[DFT-LDA] L21 ScPt2Sn: mean atomic volume = 16.9 A^3/atom; vs measured: volume = 17.28 Å³/atom (diffraction)
[DFT (r2SCAN)] rhombohedral barium titanate, uniaxially strained by +3% along [0001]: electron effective mass = 1.20 m_0; vs measured: unstrained BaTiO3 (P4mm): electron mass = 6.5 m_e
[hybrid DFT (HSE06)] CdTe (cadmium telluride), at 8 gigapascals: theoretical bandgap = 2.04 eV; vs measured: CdTe (sphalerite, F-43m) at ambient pressure: band gap = 1.5 eV (at Γ)
[DFT-LDA] trigonal AlBP2 (P3m1), +1% biaxial strain parallel to (11-20), zero out-of-plane strain (remark: doubtful: the gap is so narrow that the bands may be inverted): electron effective mass = 0.28 m_0
[DFT (PBEsol)] orthorhombic TaTiAl6 (Cmmm): incompressibility = 126 GPa
[Stillinger-Weber (force field)] sphalerite (zinc sulfide), +2% (001) biaxial strain: mean atomic volume = 20.0 A^3/atom; vs measured: unstrained ZnS (F-43m): volume = 19.84 Å³/atom (diffraction)
[GW (G0W0@PBE)] MgCdS2 (P-4m2), +2% biaxial strain in the (001) plane: theoretical bandgap = 3.32 eV
[DFT (PBE)] tetragonal InBN2 (P-4m2): electron effective mass = 0.15 m_0
[DFT (PBE)] OsAs2 (Pnnm), on the lattice of FeAs2: electron effective mass = 0.59 m_0
[DFT (PBEsol)] orthorhombic Ti2NbMoN4 (Cmmm): elastic-constant Debye temperature T_D = 718.0 K
[HSE06@PBE] cubic KTaO3 (potassium tantalate) (Pm-3m), +2% (001) biaxial strain: theoretical bandgap = 3.80 eV; vs measured: KTaO3 (Pm-3m): band gap = 3.6 eV (n-type)
[DFT-LDA] B3 beryllium selenide, at 20 gigapascals: theoretical bandgap = 1.96 eV; vs measured: BeSe (F-43m) at ambient pressure: band gap = 4.2 eV